Computed values

| Formula | Symmetry | experiment | Functional | Remark | Formation energy from the elements [eV atom⁻¹] |
|---|---|---|---|---|---|
| 21R-carborundum | - | SiC (cubic, beta, F-43m): formation enthalpy = -0.338 eV/atom (298.15 K) | PET-OMat-S (machine-learned potential) | - | -0.26 |
| InTi2N MAX phase | - | - | GGA-PBEsol | - | -1.22 |
| SnSi5C4Ge2 | P3m1, no. 156 | - | PET-OMat-S (machine-learned potential) | - | 0.32 |
| W3MoO12 | I4mm | - | LAK | doubtful: it includes the strain energy of another functional's geometry | -2.32 |
| MoTiHf2Si4 | Pmmm, no. 47 | - | PET-MAD-S 1.6 (machine-learned potential) | - | -0.32 |
| W2TeO9 | P4/mmm, no. 123 | - | GGA-PBEsol | - | -1.73 |
| Bi2SbTe3 | P3m1, no. 156 | - | PET-OMAD-S+D3(BJ) (machine-learned potential) | - | -0.15 |
| L21 FeCo2Si | - | formation enthalpy = -154 kJ/mol, or -0.398 eV/atom (powder, 298 K, high-temperature direct synthesis calorimetry) | r²SCAN | - | -0.44 |
| SnPb2Se2Te | Imm2, no. 44 | - | PET-OMat-S (machine-learned potential) | - | -0.46 |
| Ru5Nb3HfTi | Pm, no. 6 | - | GGA-PBE | - | -0.43 |
| Cd4SSe2Te | P3m1, no. 156 | - | DFT-LDA | - | -0.48 |
| MnMgTe2 | P-3m1, no. 164 | - | PET-OMat-S (machine-learned potential) | not the ground state | -0.46 |
| Cs4RhCuC4 | P-3m1 | - | PET-OMat-S (machine-learned potential) | - | 0.15 |
| TlCr2 | I4/mmm, no. 139 | - | GGA-PBEsol | - | 0.56 |
| ReCaH9 | P63/mmc, no. 194 | - | GGA-PBEsol | - | -0.28 |
| TaSiC2 | P3m1, no. 156 | - | GGA-PBE | - | 0.09 |
| AlNbN | P31m, no. 157 | - | MACE-MPA-0 (machine-learned potential) | - | -0.65 |
| VAgYO4 | P4/nmm, no. 129 | - | PBE+U | - | -2.52 |
| NaCoO2 | P-3m1 | - | GGA-PBE | - | -1.24 |
| PbBeSTe | R3m, no. 160 | - | PET-OMat-S (machine-learned potential) | doubtful: it includes the strain energy of another functional's geometry | -0.45 |
| Zr10AlSi6Sn | P-31m, no. 162 | - | AM05 | doubtful: it includes the strain energy of another functional's geometry | -0.76 |
| ordered Sn0.125Si0.875C | Pm, no. 6 | - | GGA-PBEsol | - | -0.08 |
| MoTiS4 | P2/m, no. 10 | - | PBE+D3(BJ) | - | -1.04 |
| SnAlCr2Ti4 | R-3m, no. 166 | - | optB86b-vdW | - | -0.17 |